Calculated properties

With RPBE, we obtain for Ti5CN4 (R-3m) a density of electronic states g(E) within roughly 0.2 eV on either side of the Fermi level of 0.410 states/eV per atom.

Calculations on a 2D sheet of ZnGeBr6 with PET-OMAD-S+D3(BJ) (machine-learned potential) yield an average two-dimensional elastic modulus E2D of 24.11 N/m.

Calculations on ScInN2 (R-3m) (-0.75% uniaxial strain along [0001]) with SevenNet-0 (machine-learned potential) yield a strain energy Es of 0.513 meV/atom and a σ (uniaxial, tension positive) of -1.793 GPa.

Calculations on Cd4SeSTe2 (P4/mmm) with r2SCAN meta-GGA yield a volume of 25.0 Å^3/atom.

With SCAN, we obtain for potassium chromite (KCrO2) (C2/m) ((100) biaxial strain, ε = +2%) a net magnetization of 0.00 Bohr magnetons per atom.

With DFT-LDA, we obtain for LaAgO2 (R-3m) a volume of 18.7 Å^3/atom.

Calculations on Ga2Al3P5 (I-4m2) (at 6 gigapascals) with DFT (PBE) yield a unit-cell edge length a of 3.813 Å, a unit-cell parameter c of 26.89 Å, a density ρ of 3.187 g/cm^3 and an average nearest-neighbour interatomic distance of 2.332 Å.

When Sn3SSe5 (alloy, P-3m1) is measured, the optical gap is 1.41 eV (300 K, piezoreflectance). Calculations on Sn3SSe5 (P3m1) with PW91 yield a calculated direct band gap of 0.782 eV.